DFT results

HSE run on Bi2Ge2S5 (P-3m1) finished: calculated E_g (direct) = 1.03 eV
HSE run on Bi2S2Se (R-3m) finished: calculated E_g (direct) = 1.35 eV, bandgap calculated with spin–orbit coupling (SOC) = 0.61 eV
HSE run on C3Ca2MgO9 (P31c) finished: calculated E_g (direct) = 7.16 eV
HSE run on B3BaLiS6 (Cc) finished: calculated E_g (direct) = 3.95 eV, bandgap calculated with spin–orbit coupling (SOC) = 3.83 eV
HSE06+D3 run on ScSrTe4Y (P2/m) finished: calculated E_g (direct) = 0.82 eV, bandgap calculated with spin–orbit coupling (SOC) = 0.54 eV, theoretical density = 5.37 g cm⁻³, formation energy with respect to competing phases = 63 meV/atom
HSE run on Al2InN3 (Cm) finished: calculated E_g (direct) = 2.91 eV
HSE run on Ca2Cl7Cs3 (I4/mmm) finished: calculated E_g (direct) = 6.76 eV
r2SCANh run on In5Lu6O18Sc (Cm) finished: calculated E_g (direct) = 3.57 eV, bandgap calculated with spin–orbit coupling (SOC) = 3.39 eV, theoretical density = 8.11 g cm⁻³, formation energy with respect to competing phases = 33 meV/atom
HSE run on CdIn4P4S (R3m) finished: calculated E_g (direct) = 1.25 eV, bandgap calculated with spin–orbit coupling (SOC) = 1.21 eV, theoretical density = 4.70 g cm⁻³, formation energy with respect to competing phases = 10 meV/atom
HSE run on KYHgSe3 (Cmcm) finished: calculated E_g (direct) = 2.21 eV, bandgap calculated with spin–orbit coupling (SOC) = 2.09 eV
HSE run on O8SnTi3 (Immm) finished: calculated E_g (direct) = 3.38 eV, bandgap calculated with spin–orbit coupling (SOC) = 3.38 eV
HSE06+D3 run on BaHgO2 (R-3m) finished: calculated E_g (direct) = 3.98 eV, bandgap calculated with spin–orbit coupling (SOC) = 3.90 eV, theoretical density = 6.68 g cm⁻³, formation energy with respect to competing phases = -153 meV/atom
HSE run on 2H-molybdenum ditelluride (P63/mmc) finished: calculated E_g (direct) = 1.41 eV [measured: smallest direct gap 1.03 eV (room-temperature photoluminescence)]
HSE run on K2CdO2 (Pbcn) finished: calculated E_g (direct) = 2.78 eV
HSE run on olivine-type magnesium thioaluminate finished: calculated E_g (direct) = 4.05 eV [measured: optical gap 4.33 eV (at 13 K, by optical absorption, on a single crystal)]
HSE run on Cs3F7Mg2 (I4/mmm) finished: calculated E_g (direct) = 8.72 eV
HSE run on AgHg2InTe4 (I-42m) finished: calculated E_g (direct) = 0.48 eV, bandgap calculated with spin–orbit coupling (SOC) = 0.20 eV
HSE run on LaSbO4 (P21/c) finished: calculated E_g (direct) = 4.07 eV, bandgap calculated with spin–orbit coupling (SOC) = 4.02 eV
HSE run on Tl6PbI8 (R-3) finished: calculated E_g (direct) = 3.23 eV, bandgap calculated with spin–orbit coupling (SOC) = 2.62 eV
HSE run on CdIn4SSb4 (Cm) finished: calculated E_g (direct) = 0.47 eV, bandgap calculated with spin–orbit coupling (SOC) = 0.30 eV
HSE run on NdGaO3 (Pnma) (remark: 4f levels left out) finished: calculated E_g (direct) = 5.67 eV, bandgap calculated with spin–orbit coupling (SOC) = 5.60 eV [measured: smallest direct gap 6.29 eV (generalized ellipsometry), band gap 3.8 eV (single crystal)]
HSE run on Cl10Cs4Mg3 (I4/mmm) finished: calculated E_g (direct) = 6.08 eV
HSE run on Ba2Cu3S6V (C2/c) finished: calculated E_g (direct) = 1.78 eV, theoretical density = 4.41 g cm⁻³, formation energy with respect to competing phases = 39 meV/atom
HSE run on Ba2BiLaO6 (C2/m) finished: calculated E_g (direct) = 3.79 eV [measured: band gap 1.6 eV (optical absorption)]